Computed values

PBEsol gives NbLi$_2$AsO$_6$ in R3, no. 146 (ε_[0001] = -1.5%, uniaxial) a volume of 10.2 Å³ per atom.
PBE gives OsTaLi$_2$O$_6$ in R3, no. 146 ((0001) in-plane biaxial strain of -2.4%) a volume of 10.3 Å³ per atom.
LDA predicts that MoSe$_2$ (molybdenum diselenide) in P2$_1$/m, no. 11 has a volume of 20.0 Å³ per atom.
PBEsol predicts that NiCO$_3$ (nickel carbonate) in R$\bar{3}$c, no. 167 (remark: not the ground state) has a volume of 8.7 Å³ per atom. When it is measured, the volume is 8.98 Å³/atom (diffraction).
MACE-MPA-0 (machine-learned potential) predicts that Zn₂HfSnO₆ in R3 has a volume of 11.9 Å³ per atom.
rev-vdW-DF2 predicts that ordered InTe$_{0.5}$Se$_{0.5}$ in P$\bar{6}$m2, no. 187 ((0001) in-plane biaxial strain of +1.5%) has a volume of 33.8 Å³ per atom.
GFN1-xTB (tight binding) gives wurtzite Si$_{0.5}$Ge$_{0.5}$ a volume of 23.2 Å³ per atom.
r²SCAN+D3(BJ) gives Ga2TeSe in R3m a volume of 27.4 Å³ per atom.
PBE+D3(BJ) predicts that SnCd$_2$MgO$_4$ in Amm2, no. 38 (ε_[010] = -1%, uniaxial) has a volume of 14.8 Å³ per atom.
EAM (force field) gives NiFe$_7$ in P$\bar{6}$m2, no. 187 (ε_[0001] = -1%, uniaxial) a volume of 11.7 Å³ per atom.
PET-OMat-S (machine-learned potential) predicts that ZnAl2S4 in Fd-3m (+0.8% uniaxial strain along [110]) has a volume of 18.4 Å³ per atom. In experiments on unstrained ZnAl2S4 (Fd-3m), the volume is 17.88 Å³/atom (diffraction).
PBEsol gives YHfC4 in Pmmm (+1% biaxial strain in the (001) plane) a volume of 10.3 Å³ per atom.
r²SCAN+rVV10 predicts that Ga$_3$B$_3$N$_5$As in P3m1, no. 156 ((0001) in-plane biaxial strain of +1.5%) has a volume of 10.4 Å³ per atom.
r²SCAN+SOC gives AlIn$_2$AsSb$_2$ in Pm, no. 6 a volume of 30.9 Å³ per atom.
PBE gives phenacite-type germanium nitride a volume of 12.7 Å³ per atom.
r²SCAN predicts that Au₂PbHfO₄ in P3̄m1 has a volume of 16.4 Å³ per atom.
RPBE gives Hg$_4$Cd$_4$S$_7$Se in Pm, no. 6 ((001) in-plane biaxial strain of -0.5%) a volume of 27.3 Å³ per atom.
rev-vdW-DF2 gives SnMoTe$_4$ in P$\bar{6}$m2, no. 187 a volume of 28.1 Å³ per atom.
PBEsol gives In$_3$PAsSb in P3m1, no. 156 a volume of 29.3 Å³ per atom.
PBEsol predicts that Si2GeSn in P-4m2 (+1% biaxial strain in the (001) plane) has a volume of 24.3 Å³ per atom.
PBE gives CoWSi in Amm2, no. 38 a volume of 12.4 Å³ per atom.
PBEsol gives ordered Hf$_{0.5}$Zr$_{0.5}$Se$_2$ in I$\bar{4}$m2, no. 119 ((001) in-plane biaxial strain of +2.25%) a volume of 26.1 Å³ per atom.
MACE-MPA-0 (machine-learned potential) predicts that Al$_2$InScO$_6$ in R3, no. 146 ((11$\bar{2}$0) in-plane biaxial strain of -2%) has a volume of 10.0 Å³ per atom.
revPBE predicts that NiO (nickel oxide) in P4$_2$/mmc, no. 131 has a volume of 10.3 Å³ per atom. As measured, NiO (Fm-3m) has a volume of 9.12 Å³/atom (diffraction).
RPBE gives ordered AlP$_{0.5}$As$_{0.5}$ in P$\bar{4}$m2, no. 115 a volume of 22.7 Å³ per atom.
CHGNet 0.3.0 (machine-learned potential) gives Sc$_2$O$_3$ (scandium oxide) in R3m, no. 160 (ε_[11$\bar{2}$0] = -2.4%, uniaxial) a volume of 12.5 Å³ per atom. Experiment gives unstrained Sc2O3 (Ia-3) a volume of 11.96 Å³/atom (diffraction).
SevenNet-l3i5 (machine-learned potential) predicts that FeNiO2 in C2/m (-0.5% uniaxial strain along [010]) (remark: doubtful: it relaxed to a cell whose proportions differ from the given one's by over 8%) has a volume of 10.1 Å³ per atom.
PBEsol predicts that AlInSc$_2$O$_6$ in R3, no. 146 has a volume of 11.0 Å³ per atom.
PET-MAD-S 1.6 (machine-learned potential) gives α-sodium cobalt oxide (ε_[0001] = -4.5%, uniaxial) a volume of 9.0 Å³ per atom.
PBE gives Co$_2$Ho$_9$P$_4$ in P4/mbm, no. 127 a volume of 21.6 Å³ per atom.
PBEsol gives TiWSi$_2$ in Pmc2$_1$, no. 26 (ε_[010] = -1.5%, uniaxial) a volume of 14.1 Å³ per atom.
PBEsol gives Ga2NP in P3m1 (+2.4% uniaxial strain along [0001]) a volume of 15.7 Å³ per atom.